DFT results

formula & symmetry & case & lab value & theory & remark & result \\
\hline
Al$_{2}$AgMn & #123 & - & - & DFT-LDA & - & average volume per atom 13.8 Å³ per atom \\
SnHgBi4Te8 & - & sheet & - & PBEsol+D3(BJ) & doubtful & conduction band minimum below the vacuum level 5.10 eV \\
Zn$_{2}$CdMg$_{3}$O$_{6}$ & #8 & - & - & PBEsol+D3(BJ) & - & electron effective mass m* 0.24 m₀ \\
Ni2H & R-3m & +0.5% uniaxial strain along [0001] & - & DFT-LDA & - & magnetization M 0.12 Bohr magnetons per atom \\
ordered Ge$_{0.5}$Si$_{0.5}$O$_{2}$ & #216 & - & - & HSE & - & calculated minimum direct energy gap 5.938 eV \\
TiCoLi$_{2}$O$_{4}$ & #2 & - & - & rigid-ion Morse (force field) & - & average volume per atom 9.1 Å³ per atom \\
Ta$_{2}$YLaO$_{8}$ & #3 & +2.4% (001) biaxial strain & - & GGA-PBE & doubtful & directionally averaged hole effective mass (harmonic mean) 2.916 m₀ \\
ordered W$_{0.5}$Mo$_{0.5}$Se$_{2}$ & - & 2D form, uniaxial strain ε$_{yy}$ = +1.5%, y in-plane and ⊥ shortest lattice vector & - & PET-MAD-S 1.6 (machine-learned potential) & - & energy relative to the unstrained structure 2.323 meV/atom; uniaxial membrane stress (negative in compression) 1.553 N/m \\
fluorite cadmium(II) fluoride & #225 & pressure: 12 GPa & CdF2 (Fm-3m) at ambient pressure: smallest direct gap = 8.7 eV & HSE06@PBE & - & calculated minimum direct energy gap 5.744 eV \\
bismuth scandium oxide (BiScO$_{3}$) & #99 & pressure: 12 GPa & BiScO3 (C2) at ambient pressure: volume = 13.73 Å³/atom (diffraction) & DFT-LDA & - & average volume per atom 12.4 Å³ per atom \\
SnPd$_{2}$Li & #225 & - & - & DFT-LDA & - & electronic DOS in a window of about ±0.2 eV centered on the Fermi energy 0.384 states/eV per atom; mean magnitude of the group velocity on the Fermi surface 8.896 10⁵ m/s \\
W$_{3}$Nb & #65 & +1.5% (001) biaxial strain & - & MACE-MPA-0 (machine-learned potential) & - & energy relative to the unstrained structure 10.87 meV/atom; average in-plane stress (tensile positive) 6.791 GPa \\
Rb2KInF6 & Fm-3m & +2.4% biaxial strain in the (001) plane & - & r²SCAN & - & directionally averaged hole effective mass (harmonic mean) 2.353 m₀; energy relative to the unstrained structure 4.882 meV/atom; average in-plane stress (tensile positive) 2.001 GPa \\
Ga$_{2}$YLaO$_{6}$ & #155 & - & - & GGA-PBE & - & crystal density 6.519 g/cm^3; mean NN distance 2.061 Å; lattice parameter along the a axis 5.546 Å; c lattice constant 13.29 Å; mean bond length between the Ga site and its 6 nearest neighbours 2.003 Å \\
TaSe2 & P63/mmc & +0.75% biaxial strain in the (0001) plane & - & GGA-PBE & - & electronic DOS in a window of about ±0.2 eV centered on the Fermi energy 0.818 states/eV per atom \\
RuLaSrBaO$_{6}$ & #146 & -3% (0001) biaxial strain & - & SevenNet-l3i5+D3(BJ) (machine-learned potential) & - & average volume per atom 15.4 Å³ per atom \\
Co2Ir & I4/mmm & - & - & GGA-PBE & not the ground state; doubtful & electronic DOS in a window of about ±0.2 eV centered on the Fermi energy 1.449 states/eV per atom \\
ordered HgS$_{0.2}$Se$_{0.8}$ & #160 & ε_[0001] = -2%, uniaxial & - & r²SCAN & - & average volume per atom 28.8 Å³ per atom \\
rock-salt barium monoselenide & - & +3.6% strain along the [111] axis, no transverse cell relaxation & - & RPBE & - & electron effective mass m* 0.43 m₀ \\
beta-elemental tin & - & - & band gap = 0 eV (a metal, no gap) & vdW-DF-cx & - & calculated electronic band gap 0.00 eV \\
α-gallia & - & ε_[1$\bar{1}$00] = +1.5%, uniaxial & unstrained Ga2O3 (corundum, R-3c): a = 4.982, c = 13.439 Å; unstrained Ga2O3 (α, corundum, R-3c): density = 6.4666 g/cm³ & GGA-PBEsol & - & lattice parameter along the a axis 5.055 Å; c lattice constant 13.41 Å; crystal density 6.358 g/cm^3; mean NN distance 1.929 Å; minimum first-shell coordination distance d$_{min}$ of O 1.925 Å; longest O bond length in the first coordination shell 2.106 Å \\
ordered Hg$_{0.5}$Zn$_{0.5}$S & #156 & ε_[11$\bar{2}$0] = +1%, uniaxial & - & GGA-PBE & - & mean lateral strain ε$_{lat}$ -0.306 % \\
ordered In$_{0.5}$Ga$_{0.5}$S & - & 2D form, biaxial strain ε$_{∥}$ = +2% & - & HSEsol & doubtful & conduction band minimum below the vacuum level 4.50 eV \\
ordered TiTe$_{1.5}$S$_{0.5}$ & - & 2D form, lattice parameters set to Mo$_{2}$Te$_{3}$S values & - & GGA-PBEsol & - & mean NN distance 2.551 Å; geometric thickness (center to center of the outermost atoms) 3.896 Å; mean bond length between the Ti site and its 6 nearest neighbours 2.662 Å \\
RuPbO$_{3}$ & #140 & - & - & GGA-PBEsol & - & formation enthalpy -1.03 eV atom⁻¹ \\
scandium orthotantalate (ScTaO$_{4}$) & #4 & +3% (100) biaxial strain & - & DFT-LDA & - & electron effective mass m* 1.55 m₀ \\
CaAsTe$_{3}$ & #148 & - & - & PBE+D3(BJ) & without LO-TO splitting & maximum zone-center phonon frequency (no LO-TO splitting) 241 1/cm \\
CrNbO4 & Cmmm & - & - & WC & - & electronic DOS in a window of about ±0.2 eV centered on the Fermi energy 0.171 states/eV per atom; spin polarization near E$_{F}$ 90.56 %; largest atomic spin magnetic moment 2.512 μ_B \\
GdAg3B & Pm-3m & on the lattice of GdRh3B & - & GGA-PBEsol & - & magnetization M 1.45 Bohr magnetons per atom \\
ordered Hf$_{0.5}$Ti$_{0.5}$VO$_{4}$ & #44 & - & - & r2SCAN+D3(BJ)-ATM & - & electronic DOS in a window of about ±0.4 eV centered on the Fermi energy 0.255 states/eV per atom; spin polarization near E$_{F}$ 99.83 %; largest atomic spin magnetic moment 1.051 μ_B \\
V$_{2}$TaZrN$_{4}$ & #166 & - & - & PET-OMAD-S (machine-learned potential) & - & formation enthalpy -1.31 eV atom⁻¹ \\
antiperovskite ZnFe$_{3}$C & - & - & - & GGA-PBEsol & - & formation enthalpy -0.04 eV atom⁻¹ \\